{"compound": "anti-CdI2-type Ti2O (10-10) surface", "system": "t_film = 15.5 Å", "method": "LDA", "density of states within about 0.2 eV of the Fermi level [states/eV per atom]": 0.936}
{"compound": "2H-AlP (10-10) surface", "system": "t_film = 6.7 Å", "experimental value": "bulk AlP (F-43m): band gap = 2.45 eV (300 K)", "method": "PBEsol+D3", "calculated band gap [eV]": 1.77}
{"compound": "orthorhombic Zn4Se3Te", "space_group": "Amm2, orthorhombic", "method": "PBEsol", "bulk modulus [GPa]": 61}
{"compound": "monoclinic W2MoSi6", "space_group": "C2/m, monoclinic", "system": "neutral vacant Si site (VSi) (next to 5 Si and 5 W), periodic cell with 27 atoms", "method": "r²SCAN+SOC", "density of states within about 0.4 eV of the Fermi level [states/eV per atom]": 0.327}
{"compound": "GaAlN2", "space_group": "Pmc21", "system": "(010) surface, 5.4 Å film", "method": "PBEsol", "calculated smallest direct gap [eV]": 2.533}
{"compound": "CoPdNi", "system": "film with its surfaces parallel to the (11-20) planes, slab thickness of about 8 Å", "method": "r²SCAN", "density of states within about 0.2 eV of the Fermi level [states/eV per atom]": 0.810, "spin polarisation near the Fermi level [%]": -67.07, "largest spin moment on one atom [μB]": 2.167}
{"compound": "LaLuO3", "space_group": "P21/m", "method": "MACE-MPA-0 (machine-learned potential)", "lowest optical phonon at the zone centre (negative if imaginary) [cm⁻¹]": 72.74}
{"compound": "ErTaO4", "space_group": "I-4m2", "method": "PBEsol", "formation energy [eV/atom]": -3.14}
{"compound": "monoclinic Ga2O3", "system": "substitutional N impurity at the O site (NO) (site 3 of 3), 5.56% N doping", "experimental value": "undoped Ga2O3 (β, C2/m): band gap = 4.6 eV", "method": "HSE06@PBE", "calculated widest gap near the Fermi level [eV]": 3.177, "calculated gap between filled and empty levels [eV]": 3.177, "net spin moment of the cell [μB]": 1, "largest spin moment on one atom [μB]": 0.299}
{"compound": "tetragonal RhAl3", "space_group": "P4/mmm, tetragonal", "method": "LDA", "density of states within about 0.2 eV of the Fermi level [states/eV per atom]": 0.398, "mean Fermi velocity [10⁵ m/s]": 7.205}
{"compound": "tetragonal Fe2Ni", "space_group": "I4/mmm, tetragonal", "system": "substitutional Cr impurity at the Fe site (CrFe), doped with 5.56% chromium and biaxially strained by -2% in the (001) plane", "method": "PBE", "remark": "doubtful", "lattice constant a [Å]": 2.439, "lattice constant c [Å]": 11.28, "mean distance from the doped site to its 12 nearest neighbours [Å]": 2.519, "change in volume per atom [%]": -0.092}
{"compound": "MgZnO2", "space_group": "Pmmn", "system": "(010) surface, 4.2 Å film", "method": "HSE06@PBE", "ionization energy [eV]": 6.58}
{"compound": "BaSb2O6", "space_group": "P-31m", "system": "(11-20) surface, 10.8 Å film", "method": "PBE", "surface energy [J/m2]": 0.94}
{"compound": "orthorhombic GeSiO4", "space_group": "C2221, orthorhombic", "system": "substitutional Bi impurity at the Ge site (BiGe), substitution level 1/4", "method": "WC", "remark": "doubtful: it includes the strain energy of another functional's geometry", "substitution energy [eV]": 3.20}
{"compound": "YCI", "system": "substitutional Te impurity at the I site (TeI) in a sheet, substitution level 1/8", "method": "revPBE", "remark": "doubtful", "work function [eV]": 4.22}
{"compound": "PtSiS", "space_group": "P213", "system": "neutral Si vacancy, 24-atom cell", "method": "r²SCANh", "remark": "doubtful", "calculated widest gap near the Fermi level [eV]": 0.902}
{"compound": "PtNiCuAl3", "space_group": "I4/mmm", "system": "neutral Al-on-Cu antisite, 24-atom cell, from the pure elements", "method": "PBE", "remark": "doubtful: it includes the strain energy of another functional's geometry", "formation energy [eV]": 1.02}
{"compound": "CoPd", "system": "film with its surfaces parallel to the (001) planes, around 9 Å thick, {311} surface in the parent cubic setting, substitutional Ir on the outermost Pd sites", "method": "PBEsol", "density of states within about 0.2 eV of the Fermi level [states/eV per atom]": 1.425, "spin polarisation near the Fermi level [%]": -41.33, "largest spin moment on one atom [μB]": 1.811}
{"compound": "trigonal La2YLuO6", "space_group": "P3m1, trigonal", "system": "neutral vacant O site (VO) (next to 3 La and 1 Y), periodic cell with 30 atoms", "method": "PBE", "calculated widest gap near the Fermi level [eV]": 2.841, "calculated gap between filled and empty levels [eV]": 0.750}
{"compound": "orthorhombic SrPbLa4O8", "space_group": "Amm2, orthorhombic", "method": "PBEsol", "mean electron effective mass [m_e]": 1.21}
{"compound": "orthorhombic NiFe (001) surface", "space_group": "Pmma, orthorhombic", "system": "t_film = 12.9 Å", "method": "PBEsol", "surface energy [J/m2]": 2.43}
{"compound": "hexagonal Re7B3", "space_group": "P63mc, hexagonal", "system": "substitutional S impurity at the B site (SB), 16.7% S doping", "method": "PBE", "density of states within about 0.4 eV of the Fermi level [states/eV per atom]": 0.588}
{"compound": "orthorhombic NbW (110) surface", "space_group": "Cmme, orthorhombic", "system": "t_film = 9.2 Å", "method": "PBEsol", "surface energy [J/m2]": 3.26}
{"compound": "rutile (TiO2)", "experimental value": "volume = 10.39 Å³/atom (diffraction)", "method": "MACE-MPA-0 (machine-learned potential)", "volume [Å³/atom]": 10.7}
{"compound": "4H-GaSe", "system": "two-dimensional crystal, 3-layer-thick film", "experimental value": "GaSe (phase not stated): electron affinity = 3.35 eV", "method": "vdW-DF2", "electron affinity [eV]": 4.27}
{"compound": "hexagonal NbGe2 (0001) surface", "space_group": "P6222, hexagonal", "system": "t_film = 4.5 Å", "method": "r²SCAN", "density of states within about 0.2 eV of the Fermi level [states/eV per atom]": 0.668}
{"compound": "monoclinic Al2InGaP4", "space_group": "Pm, monoclinic", "method": "r²SCAN", "shear modulus (Hill average) [GPa]": 46.39, "Young's modulus (Hill average) [GPa]": 117.3, "energy of mixing from In3GaP4 and Al3GaP4 in the Pm structure [meV/atom]": 9.493, "Poisson's ratio (Hill average)": 0.265, "Vickers hardness (empirical estimate) [GPa]": 7.005, "longitudinal speed of sound in a polycrystal [km/s]": 6.463}
{"compound": "Ta4N5", "space_group": "I4/m", "method": "PET-OMat-S (machine-learned potential)", "volume [Å³/atom]": 11.3}
{"compound": "CuSi2N3", "space_group": "Cmc21", "system": "(110) surface, 4.7 Å film", "method": "HSE06", "calculated band gap [eV]": 4.25}
{"compound": "tetragonal Sr2ZrTiO6 (100) surface", "space_group": "I4/m, tetragonal", "system": "t_film = 11.4 Å", "method": "r²SCAN", "electron affinity [eV]": 2.93}
{"compound": "rhombohedral TiSiC2", "space_group": "R3m, rhombohedral", "system": "substitutional B impurity at the C site (BC) (next to 1 Si and 3 Ti), substitution level 1/14", "method": "r²SCAN", "largest spin moment on one atom [μB]": 0.258}
{"compound": "MgPbSSe", "space_group": "R3m", "method": "PET-MAD-S 1.6 (machine-learned potential)", "elastic constant C44 [GPa]": 38.68, "Poisson's ratio (Hill average)": 0.262, "longitudinal speed of sound in a polycrystal [km/s]": 4.111, "transverse speed of sound in a polycrystal [km/s]": 2.333, "elastic Debye temperature [K]": 269.9}